At the DFT-r2SCAN level, a 2D slab of Te4 V1 W1 (on the lattice of WMoTe4) shows an E_vac − E_F of 5.00 eV.
At the DFT-PBE level, ordered Mg₀.₂₅Cd₀.₇₅S (Amm2) shows a m_e* of 0.16 m_0.
At the rev-vdW-DF2 level, ordered WS₁.₅Te₀.₅ (P3m1) (-0.5% uniaxial strain along [1-100]) shows a m_e* of 0.44 m_0.
At the DFT-PBEsol level, Al2 Ga1 In3 Sb6 (Cm) (+1.6% biaxial strain in the (100) plane) shows a longest Ga–neighbour distance in the first coordination sphere of 2.739 angstrom and an ε_⊥ (normal to the (100) plane) of -0.990 %.
According to PET-OMat-S (machine-learned potential), Bi2 Co1 In2 Ni1 (R3m) (remark: without LO-TO splitting) has a highest optical phonon frequency at Γ of 158 cm-1.
At the DFT-PBE level, Al1 Na1 Te2 (I4/mcm) (+3% uniaxial strain along [100]) shows a mean atomic volume of 30.1 A^3/atom.
According to DFT-PBEsol, ordered Mg₀.₂₅Cd₀.₂₅Zn₀.₅O (Amm2) (-0.8% uniaxial strain along [010]) (remark: doubtful: differences from other cells or methods may come from unequal k-meshes, smearings or other settings) has a m_e* of 0.17 m_0.
According to PET-OMat-S (machine-learned potential), Al1 N3 Sc2 (P3̄m1) has an E_form of -1.67 eV per atom.
According to PBE+D3(BJ), ordered NbMoS₀.₅Se₃.₅ (P3m1) (+0.5% biaxial strain in the (0001) plane) has a mean atomic volume of 20.3 A^3/atom.
At the DFT-PBE level, C1 Ge1 Mn3 (I4/mcm) shows a maximum spin magnetic moment on a single atom of 2.190 Bohr magnetons.
According to DFT-PBEsol, gallium monophosphide (GaP) (P6̄m2) has an E_form of 0.06 eV per atom. Experiment gives GaP (cubic, F-43m) a formation enthalpy of -102 kJ/mol.
According to PET-MAD-S 1.6 (machine-learned potential), Al1 B2 N3 (Cmcm) (remark: doubtful: it includes the strain energy of another functional's geometry) has an E_form of -1.08 eV per atom.
According to DFT-PBE, C1 Ge1 Si2 (P3m1) (at 4 GPa) has a calculated band gap of 0.00 eV.
According to Stillinger-Weber (force field), ordered Zn₀.₅Hg₀.₅S₀.₅Se₀.₅ (P3m1) (at 1.5 GPa) has a mean atomic volume of 23.5 A^3/atom.
At the DFT-PBEsol level, niobium monophosphide (NbP) (I4₁md) (+0.8% biaxial strain in the (001) plane) shows an E_strain of 2.368 meV atom⁻¹ and an average in-plane stress (tensile positive) of 3.276 GPa.
According to rSCAN, metallic silver (Ag) has an elastic stiffness c44 of 47.14 GPa, a ν_VRH of 0.367, a polycrystalline P-wave velocity of 3.761 km/s, a v_t (polycrystal) of 1.724 km/s and an elastic Debye temperature θ_D of 223.8 K. In experiments on it, the C44 is 45.4 GPa (cubic, 298 K), the Poisson's ratio is 0.37 (fcc), the longitudinal speed of sound is 3.63 km/s (ultrasonic), the transverse speed of sound is 1590 m/s, or 1.59 km/s (from measured elastic properties) and the Debye temperature is 215 K (representative value).
According to SCAN, YAgGe (P-62m) (remark: doubtful: the k-mesh, or the interpolation on it, may be too coarse) has a DOS within ~0.2 eV of E_F of 0.119 states/eV per atom.
According to HSE06@PBE, defect chalcopyrite cadmium selenogallate (-2% biaxial strain in the (001) plane) has a calculated band gap of 2.25 eV. In the lab, unstrained CdGa2Se4 (I-4) shows a band gap of 2.43 eV.
According to DFT-PBE, ordered Sc₀.₅Ga₀.₅N (R3̄m) has a mass density of 5.562 g cm⁻³ and an average nearest-neighbor distance of 2.188 angstrom.
At the DFT (LDA) level, molybdenum monocarbide (MoC) (P6₃/mmc) shows a mass density of 7.747 g cm⁻³, an average nearest-neighbor distance of 2.045 angstrom, an a of 3.542 angstrom, a lattice constant c of 4.260 angstrom and a minimum nearest-neighbour distance for Mo of 2.045 angstrom. Experiment gives MoC (phase not stated) a density of 9.15 g/cm³ (calculated from X-ray cell).
According to DFT-PBEsol, Co1 Mn1 Sb6 (C2/m) has an E_form of -0.09 eV per atom.
According to DFT-PBE, C2 N3 Zr5 (I4/mmm) has an E_form of -1.50 eV per atom.
At the DFT-PBE level, a sheet of Ti2S3Se (-2% uniaxial strain along a shortest lattice vector) (remark: doubtful) shows an electron affinity χ of 5.91 eV.
At the DFT-PBE level, gallium(III) antimonide (GaSb) (R3̄m) shows a bulk elastic modulus of 42 GPa. Measurements on GaSb (F-43m) find a bulk modulus of 56.4 GPa (single crystal, 298 K, from single-crystal elastic constants).
At the DFT-PBE level, 2H-SiC (P63mc) (started as wurtzite) shows a mean atomic volume of 10.5 A^3/atom. In experiments on SiC (P63mc), the volume is 10.34 Å³/atom (diffraction).
According to DFT-PBE, Al1 Ga1 O3 (R3̄) (+1.2% biaxial strain in the (10-10) plane) has a lattice constant c of 13.57 angstrom, a mass density of 5.021 g cm⁻³, an average nearest-neighbor distance of 1.905 angstrom, a shortest Al–neighbor distance in the first coordination shell of 1.891 angstrom, a longest Al–neighbour distance in the first coordination sphere of 1.995 angstrom and an ε_⊥ (normal to the (101̄0) plane) of -0.823 %.
According to DFT-PBE, Au2 Cu1 Zr6 (C2/m) has an a of 13.90 angstrom, a b of 4.634 angstrom, a lattice constant c of 6.252 angstrom, a mass density of 8.919 g cm⁻³, an average nearest-neighbor distance of 2.939 angstrom and a β angle of the conventional unit cell of 111.7 deg.
According to DFT-PBE, Co1 Ir1 Si2 (P2₁) (+2.4% uniaxial strain along [001]) has a longest Si–neighbour distance in the first coordination sphere of 3.004 angstrom and a ⟨ε_⊥⟩ of -0.831 %.
At the PET-OMAD-S (machine-learned potential) level, ordered Cu₃Al₀.₅Ga₀.₅ (Pmm2) shows a mean atomic volume of 12.0 A^3/atom.
According to PBEsol+U, lutetium orthoniobate (LuNbO₄) (P2₁) has a m_e* of 1.74 m_0.
At the SevenNet-0 (machine-learned potential) level, ordered InP₀.₂₅As₀.₇₅ (P3m1) (remark: without LO-TO splitting) shows a highest optical phonon frequency at Γ of 292 cm-1.
According to vdW-DF, Al1 As2 In2 P1 (Cm) (-0.8% uniaxial strain along [010]) has a calculated lowest direct bandgap of 1.065 eV.